Formula & Space group & System & expt. & Theory & Remark & Result \\
\hline
Ba$_{2}$Bi$_{2}$O$_{5}$ & Ima2 & - & - & DFT (r2SCAN) & - & formation energy per atom -2.0 eV/atom \\
CdCoMg$_{2}$Zn$_{2}$ & C2/m & - & - & DFT-PBEsol & - & density of states within about 0.2 eV of the Fermi energy 0.506 states/eV per atom; spin polarisation near the Fermi level 0.05 %; G$_{Hill}$ 47.15 GPa; VRH Young's modulus 119.4 GPa; maximum local spin moment 0.401 μB; ν$_{H}$ 0.266 \\
AlHfS & P4/nmm & lattice parameters set to HfGaS values & - & DFT (r2SCAN) & - & nearest-neighbor distance averaged over all atoms 2.599 angstrom; avg. NN distance at the Al site (4 neighbors) 2.517 angstrom \\
Ge$_{2}$Pt & Pnnm & - & - & r²SCAN+SOC & - & density of states within about 0.2 eV of the Fermi energy 0.359 states/eV per atom \\
Hf2Zr2CN3 & P4/mmm & on the lattice of Hf2Nb2CN3 & - & r²SCAN-L & - & density of states within about 0.2 eV of the Fermi energy 0.263 states/eV per atom \\
Cl$_{6}$CsGeK & F-43m & - & - & DFT (r2SCAN) & doubtful & orientationally averaged effective hole mass (harmonic average) 1.762 m0 \\
NaLa2TaS3O3 & Pc & - & - & MACE-MPA-0+D3(BJ) (machine-learned potential) & doubtful: the cell and its end members may not have kept one structure & ΔE$_{mix}$ vs. P21/c NaLa$_{2}$TaO$_{6}$ and P21/c NaLa$_{2}$TaS$_{6}$ 47.47 meV/atom \\
MoS$_{3}$SeV & P3m1 & - & - & optB88-vdW & doubtful: it includes the strain energy of another functional's geometry & formation energy per atom -1.0 eV/atom \\
HfS$_{8}$Sn$_{3}$ & R-3m & - & - & GAM & - & V/N 25 Å^3/atom \\
NiO$_{4}$W & P2/c & - & volume 10.65 Å³/atom (diffraction) & vdW-DF2 & not the ground state & V/N 11 Å^3/atom \\
TaVRu2 & P4/mmm & on the lattice of ZrVRu2 & - & DFT (r2SCAN) & - & lowest zone-center optical phonon frequency (negative if imaginary) 97.72 1/cm \\
AsS$_{2}$Te & P1 & - & - & r²SCAN+D3(BJ) & - & orientationally averaged effective hole mass (harmonic average) 0.577 m0; G$_{Hill}$ 4.64 GPa; VRH Young's modulus 11.72 GPa; ν$_{H}$ 0.263; longitudinal wave velocity of the polycrystalline aggregate 1.956 km s⁻¹ \\
ordered In$_{0.75}$Ga$_{0.25}$N & I-42m & (001) plane strained biaxially by +1% & - & GFN1-xTB (tight binding) & - & V/N 16 Å^3/atom \\
tetragonal O$_{3}$W & P4/ncc & -3% [110] uniaxial strain & unstrained O3W (P4/ncc): volume 13.74 Å³/atom (diffraction) & PET-OMAD-S (machine-learned potential) & - & V/N 13 Å^3/atom \\
Ba$_{2}$NbO$_{6}$Sn & Fm-3m & lattice parameters set to Ba$_{2}$SnBiO$_{6}$ values & - & DFT-PBEsol & - & density of states within about 0.2 eV of the Fermi energy 0.186 states/eV per atom \\
Al$_{4}$BiNP$_{2}$ & Pmm2 & lattice parameters set to Ga$_{4}$NP$_{2}$Bi values & - & r²SCAN+rVV10 & - & density of states within about 0.2 eV of the Fermi energy 0.261 states/eV per atom \\
L12 NiAu3 & Pm-3m & - & - & OFR2 & - & formation energy per atom 0.1 eV/atom \\
BaCuIrZn & R3m & - & - & DFT (r2SCAN) & - & bulk modulus B 70 GPa \\
ordered HgSe$_{0.75}$Te$_{0.25}$ & R3m & - & - & DFT (LDA) & - & lowest zone-center optical phonon frequency (negative if imaginary) 17.15 1/cm \\
IrSiY$_{2}$ & Amm2 & -1% [001] uniaxial strain & - & DFT (r2SCAN) & - & first-shell Ir bond distance (max.) 2.466 angstrom; average transverse strain 0.366 % \\
CaMgSe2 & R3m & - & - & WC & - & electron band mass 0.74 m0 \\
CsKSSe & P3m1 & - & - & MACE-MPA-0 (machine-learned potential) & - & formation energy per atom -0.9 eV/atom \\
Ta4MoW & Cmmm & - & - & DFT-PBEsol & - & longitudinal wave velocity of the polycrystalline aggregate 4.484 km s⁻¹; transverse wave speed c$_{T}$ in a polycrystalline solid 2.112 km s⁻¹; Debye temperature from elastic constants 276.2 K \\
C$_{3}$MoN$_{3}$Nb$_{5}$ & P3m1 & - & - & DFT-PBEsol & - & bulk modulus B 333 GPa \\
Hf$_{3}$P$_{4}$ScTi$_{4}$ & I4mm & - & - & DFT-PBEsol & - & lowest zone-center optical phonon frequency (negative if imaginary) 114.5 1/cm \\
Bi$_{3}$GaSeTe$_{5}$ & Pm & - & - & hybrid DFT (HSE06) & - & calculated direct gap E$_{g}$,dir 0.989 eV; orientationally averaged effective hole mass (harmonic average) 0.354 m0 \\
CGe$_{8}$Si$_{3}$ & P3m1 & - & - & hybrid DFT (HSE06) & - & bulk modulus B 86 GPa \\
ZnSbP & I212121 & - & - & AM05 & - & calculated band gap 0.0 eV \\
HfGeO4 & I41/amd & - & - & PET-OMAD-S (machine-learned potential) & - & elastic constant C$_{44}$ 89.64 GPa; ν$_{H}$ 0.316; longitudinal wave velocity of the polycrystalline aggregate 6.580 km s⁻¹; transverse wave speed c$_{T}$ in a polycrystalline solid 3.416 km s⁻¹; Debye temperature from elastic constants 504.1 K \\
HfGe3S2Se6 & Pm & - & - & optB88-vdW & - & V/N 24 Å^3/atom \\
NaPS$_{2}$ & C2/c & - & - & PET-MAD-S 1.6 (machine-learned potential) & - & lowest zone-center optical phonon frequency (negative if imaginary) -100.8 1/cm \\
ordered CGe$_{0.5}$Si$_{3.5}$ & R3m & - & - & DFT (r2SCAN) & - & V/N 16 Å^3/atom \\